Simulation summary

Task: estimate the PBE result for O'3-NaNiO2 (remark: not the ground state).
Answer: average of the 6 shortest interatomic distances from the Ni site 2.017 Å

Task: estimate the rev-vdW-DF2 result for BP (No. 187) ((0001) plane strained biaxially by +2%).
Answer: a-axis length 3.274 Å, cell length c 7.164 Å, volumetric mass density 2.087 g/cc, mean nearest-neighbour (NN) spacing 1.890 Å, min. B–1NN distance 1.890 Å and maximum distance from B to its first-shell neighbors 1.890 Å
Measurements on unstrained BP (sphalerite, F-43m) find a density of 2.97 g/cm³ (theoretical (X-ray) density).

Task: estimate the PET-MAD-S 1.6 (machine-learned potential) result for cubic RbCdF3.
Answer: average volume per atom 17.1 Å³ per atom

Task: estimate the PBE result for LaGa3B4O12 (No. 155).
Answer: electron effective mass 0.65 m_e

Q: What does WC give for Cr4AlS8 (No. 216)?
A: The calculated band-gap energy is 0.00 eV.

Task: estimate the PBE result for In3PAsSb (Imm2).
Answer: average volume per atom 30.4 Å³ per atom

Q: What does PBEsol give for BaPbTi2O6 (Pmm2) (-1.6% biaxial strain in the (010) plane)?
A: The a-axis length is 3.871 Å, the b-axis lattice constant is 7.942 Å, the cell length c is 4.025 Å, the volumetric mass density is 7.196 g/cc, the mean nearest-neighbour (NN) spacing is 2.047 Å and the min. Pb–1NN distance is 2.529 Å.

Q: What does PBE+SOC give for Ge2Si (P3m1)?
A: The calculated band-gap energy is 0.35 eV.

Task: estimate the PET-OMat-S (machine-learned potential) result for TiTa2Nb2N5 (No. 160).
Answer: softest optical mode frequency at q = 0 (negative if unstable) 72.44 cm^-1

Q: What does MACE-MPA-0 (machine-learned potential) give for CeNi5 (No. 191) (pressure: 12 GPa, input structure: P6/mmm)?
A: The average volume per atom is 12.9 Å³ per atom.
In experiments on CeNi5 (P6/mmm) at ambient pressure, the volume is 13.72 Å³/atom (diffraction).

Task: estimate the LDA result for monoclinic Li2MnO3 (-1.6% [010] uniaxial strain) (remark: doubtful).
Answer: electron effective mass 3.12 m_e

Q: What does LDA give for L10 PtMn (sheared by +1.5% between the [100] and [001] axes)?
A: The near-Fermi-level density of states (DOS, window half-width ≈ 0.4 eV) is 0.670 states/eV per atom and the largest local magnetic moment (spin contribution) is 3.417 μ_B.
In the lab, unstrained PtMn (tetragonal, P4/mmm) shows an ordered moment of 4.3 μB (for Mn, 290 K).